MACE-MPA-0 (machine-learned potential) gives Sc3GaN in Pm-3m a lowest optical-branch frequency at the BZ center (negative for an imaginary mode) of 167.9 cm^-1.

TPSS predicts that MnTe in P6_3/mmc (+1% uniaxial strain along [11-20]) (remark: not the ground state) has a N(E) within ~0.2 eV of EF of 0.834 states/eV per atom, a ⟨vF⟩ of 3.781 10⁵ m/s, a spin polarization ratio near the Fermi energy of -27.64 % and a highest spin moment of any atom of 3.692 μB. As measured, MnTe (P63/mmc) has an ordered moment of 4.62 μB (for Mn, at 2 K, by neutron diffraction, on a single crystal).